DFT results

* α-tungsten diphosphide: HSEsol atomic volume 14.2 Å³/atom [experiment: volume 14.60 Å³/atom (diffraction)]
* WAl2 (space group Cmcm): optB88-vdW mean density of states in a window of roughly ±0.2 eV centred on EF 0.246 states/eV per atom
* ordered Ca4Sn0.5Ge0.5P (space group I4/mmm), at 1 GPa: DFT-r2SCAN (remark: without LO-TO splitting) maximum zone-center phonon frequency (no LO-TO splitting) 231 1/cm
* TaWPt6 (space group P-6m2): DFT-PBEsol mean density of states in a window of roughly ±0.2 eV centred on EF 0.427 states/eV per atom, arithmetic mean of the Voigt and Reuss shear moduli 118.0 GPa, modulus of elasticity (Hill average) 313.1 GPa, elastic stiffness constant C11 493.7 GPa, elastic stiffness constant C12 218.9 GPa, elastic stiffness constant C13 201.7 GPa
* Ti2CoIr3 (space group R-3m): DFT-PBEsol B0 265 GPa
* TiMnRhPb (space group F-43m): DFT-PBEsol lowest zone-centre optic mode frequency (negative when imaginary) 180.4 1/cm
* BaCuSi2 (space group R-3m): DFT-PBEsol B0 71 GPa
* PbHg2ZnTe4 (space group R3m): DFT-PBEsol ΔEf -0.16 eV atom⁻¹
* Rb3NbSe3Te (space group R3m): vdW-DF3-opt2 ΔEf -1.04 eV atom⁻¹
* SnGe2SiTe8 (space group P-4): MACE-MPA-0 (machine-learned potential) arithmetic mean of the Voigt and Reuss shear moduli 6.19 GPa, modulus of elasticity (Hill average) 16.22 GPa, elastic stiffness constant C11 20.25 GPa, elastic stiffness constant C12 6.74 GPa, elastic stiffness constant C13 15.40 GPa, elastic stiffness constant C33 23.81 GPa
* W2VB4 (space group Immm): HSEsol mean density of states in a window of roughly ±0.2 eV centred on EF 0.287 states/eV per atom
* ZnCdAt4 (space group P2/m): rev-vdW-DF2 Γ-point frequency of the computational cell's topmost phonon branch 125.0 1/cm, mixing energy relative to CdAt2 and ZnAt2 in the P-3m1 structure 6.300 meV/atom
* BaBiO2I (space group I4mm): GW (G0W0 from r2SCAN) computed Eg (direct) 3.675 eV
* AgGeTaO5 (space group C2/c): MACE-MPA-0 (machine-learned potential) lowest zone-centre optic mode frequency (negative when imaginary) -30.19 1/cm
* Na2CdSe2 (space group P3m1): BLYP (remark: doubtful: it includes the strain energy of another functional's geometry) ΔEf -1.05 eV atom⁻¹
* Mg2Zr2Ga (space group I4/mmm): DFT-PBEsol (remark: without LO-TO splitting) maximum zone-center phonon frequency (no LO-TO splitting) 235 1/cm